Computed values

r2SCAN meta-GGA predicts that KInBr3 (No. 146) has a directional harmonic mean hole mass ⟨1/m_h*⟩⁻¹ of 1.109 m₀. r2SCAN meta-GGA gives Ag3InSn2 (No. 191) a bulk modulus of 64 GPa. MS2 gives Zr4WN5 (No. 166) (remark: doubtful: it includes the strain energy of another functional's geometry) a formation enthalpy of -1.5 eV/atom. As measured, Cs2SnCl6 (Fm-3m) has a volume of 30.78 Å³/atom (diffraction). r2SCAN meta-GGA gives vacancy-ordered double perovskite cesium chlorostannate (No. 225) a mean atomic volume of 32 A^3/atom.